Simulation summary

Within DFT (PBEsol), rhombohedral LaBiFeAlO$_6$ (space group R3, #146) (remark: not the ground state) is found to have an atomic volume of 11.5 Å3/atom. tetragonal Ti$_2$N$_2$O (space group I4/mmm, #139) was studied in DFT (PBEsol), where its atomic volume equals 13.9 Å3/atom. Within r²SCAN+SOC, orthorhombic Ba$_2$CuNiGe$_6$ (space group Amm2, #38) (at a pressure of 4 GPa) is found to have an atomic volume of 19.7 Å3/atom. Within MACE-MPA-0+D3(BJ) (machine-learned potential), rhombohedral CsCl$_3$ (space group R-3m, #166) is found to have an atomic volume of 48.6 Å3/atom. hexagonal Ti$_4$SiC$_2$As (space group P-6m2, #187) was studied in DFT-LDA, where its atomic volume equals 12.5 Å3/atom. Within HSE12s, cubic ZrPtNi$_4$ (space group F-43m, #216) (at a pressure of 2.5 GPa) is found to have an atomic volume of 12.4 Å3/atom. Within PBEsol+D3(BJ), orthorhombic calcium peroxide (space group Immm, #71) is found to have an atomic volume of 12.2 Å3/atom. tetragonal BaMgAu$_2$Sn (space group I-4m2, #119) was studied in r2SCAN meta-GGA, where its atomic volume equals 25.6 Å3/atom. open-framework silicon (Si24) (under biaxial strain of +1% in the (010) plane) was studied in SevenNet-0 (machine-learned potential), where its atomic volume equals 22.3 Å3/atom. In the lab, unstrained Si (Fd-3m) shows a volume of 20.02 Å³/atom (300 K, diffraction). tetragonal LaYNb$_4$Ru$_6$ (space group I4/mmm, #139) was studied in DFT (PBEsol), where its atomic volume equals 17.2 Å3/atom. Within OFR2, tetragonal PdNi$_2$Al$_3$ (space group P4/mmm, #123) is found to have an atomic volume of 12.5 Å3/atom. Ga3Al2As4Sb (space group Imm2) was studied in HSE06 hybrid DFT, where its atomic volume equals 24.1 Å3/atom. Within BEEF-vdW, Hg3SeTe2 (space group I-4m2) (-0.75% uniaxial strain along [100]) is found to have an atomic volume of 36.1 Å3/atom. Within DFT (PBEsol), tetragonal RbLiWO$_4$ (space group I-4, #82) (under uniaxial strain of -1.2% in the [001] direction) is found to have an atomic volume of 18.4 Å3/atom. LaCo2BGe (space group I4mm) was studied in r²SCAN+rVV10, where its atomic volume equals 15.1 Å3/atom. cubic MnFeZn$_2$ (space group Fm-3m, #225) was studied in HSE06 hybrid DFT, where its atomic volume equals 14.3 Å3/atom. orthorhombic MgCdZn (space group Imma, #74) was studied in mBEEF, where its atomic volume equals 19.1 Å3/atom. Within DFT (PBEsol), tetragonal ordered Ta$_{0.5}$Nb$_{0.5}$Ru (space group P4/mmm, #123) is found to have an atomic volume of 15.6 Å3/atom. Within r²SCAN+SOC, trigonal LuAl$_2$Si$_2$ (space group P-3m1, #164) (under biaxial strain of -1.6% in the (0001) plane) is found to have an atomic volume of 18.8 Å3/atom. monoclinic AgGaSeTe (space group Cc, #9) (at a pressure of 1.5 GPa) was studied in PBEsol+D3 (remark: doubtful: this method may have relaxed the cell to another structure than the given one), where its atomic volume equals 25.7 Å3/atom. rhombohedral Ba$_3$Lu$_4$O$_9$ (space group R-3, #148) was studied in DFT (PBEsol), where its atomic volume equals 15.9 Å3/atom. When Ba3Lu4O9 (R3) is measured, the volume is 16.24 Å³/atom (diffraction). Within MACE-MPA-0 (machine-learned potential), orthorhombic Ni$_2$Al (space group Cmc2$_1$, #36) (at a pressure of 5 GPa) is found to have an atomic volume of 11.6 Å3/atom. Within PET-OMat-S (machine-learned potential), monoclinic BeMg$_3$SeTe$_3$ (space group Cm, #8) is found to have an atomic volume of 29.4 Å3/atom. monoclinic In$_5$GaAs$_2$P$_2$Sb$_2$ (space group C2, #5) was studied in HSE06 hybrid DFT, where its atomic volume equals 28.5 Å3/atom. trigonal ordered Sn$_{0.25}$Ge$_{1.75}$C (space group P3m1, #156) (under uniaxial strain of +1% in the [11-20] direction) was studied in GFN1-xTB (tight binding) (remark: doubtful: the cells may differ in a second way, such as a distortion that only some of them made, so their differences needn't come from the stated change), where its atomic volume equals 16.5 Å3/atom. Within DFT (PBEsol), TiWGe (space group P-62m) is found to have an atomic volume of 15.4 Å3/atom. orthorhombic LaBiGa$_2$O$_6$ (space group Imm2, #44) was studied in optB88-vdW, where its atomic volume equals 12.3 Å3/atom. Within BEEF-vdW, tetragonal Mg$_4$Ga$_4$P$_3$N (space group I4mm, #107) is found to have an atomic volume of 18.5 Å3/atom. Within WC, InAlBP3 (space group Cm) (+1.2% uniaxial strain along [010]) is found to have an atomic volume of 18.5 Å3/atom. trigonal BaGe$_2$Si$_2$ (space group P-3m1, #164) was studied in DFT (PBEsol), where its atomic volume equals 23.6 Å3/atom. Within HSE06 hybrid DFT, cubic Sc$_4$PSe$_3$ (space group Pm-3m, #221) (under biaxial strain of +1% in the (111) plane) is found to have an atomic volume of 19.9 Å3/atom. rhombohedral RaBaSe$_2$ (space group R-3m, #166) was studied in r2SCAN meta-GGA, where its atomic volume equals 38.4 Å3/atom.